First-principles data

Calculations on a sheet of In4Se3S (+2.4% biaxial strain in its plane) with PW91 (remark: doubtful) yield an E_vac − E_CBM of 4.76 eV.
Calculations on niobium pentoxide (Nb₂O₅) [P2/m] with DFT-PBE yield a total-energy difference E − E_I4/mmm of -81.54 meV atom⁻¹.
Calculations on GaSc₆YN₈ [C2/m] with PET-OMat-S (machine-learned potential) yield a G_VRH of 130.1 GPa and a Hill-averaged Young's modulus of 316.1 GPa.
Calculations on AlGa3B4N4P4 [P-6m2] with optB88-vdW (remark: doubtful: the gap is so narrow that the bands may be inverted) yield an electron band mass of 0.11 m_e.
Calculations on SnRbCsCl₆ [F4̄3m] with DFT-PBE yield a polycrystalline Poisson's ratio ν (Hill average) of 0.282, a polycrystalline longitudinal elastic wave velocity v_l of 2.252 km/s, a v_t (polycrystal) of 1.241 km/s and a Debye temperature from elastic constants of 128.6 K.
Calculations on TaNb₂VO₈ [P2/m] (-1% biaxial strain in the (100) plane) with DFT-PBE yield a calculated band-gap energy of 0.00 eV.
Calculations on Ni7SnO12 [R-3] with DFT-r2SCAN yield a highest spin moment of any atom of 1.620 μB.
With WC, we obtain for L12 MnPt3 [Pm-3m] a magnetic moment per atom of 1.04 μB/atom. In experiments on it, the saturation moment per atom is 1.01 μB.